C14H10Br4FeS9 (P-1): calculated and measured properties

### Volume
| source | value | notes |
|---|---|---|
| PET-OMat-S+D3(BJ) (machine-learned potential) | 15.76 Å³/atom | calculated |
| rVV10 | 15.69 Å³/atom | calculated |
| r²SCAN+D3(BJ) | 15.85 Å³/atom | calculated |
| BEEF-vdW | 18.15 Å³/atom | calculated |
| DFT-LDA | 14.49 Å³/atom | calculated |
| HSE06+D3(BJ) | 15.58 Å³/atom | calculated |
| lab | 16.32 Å³/atom | 296 K, diffraction |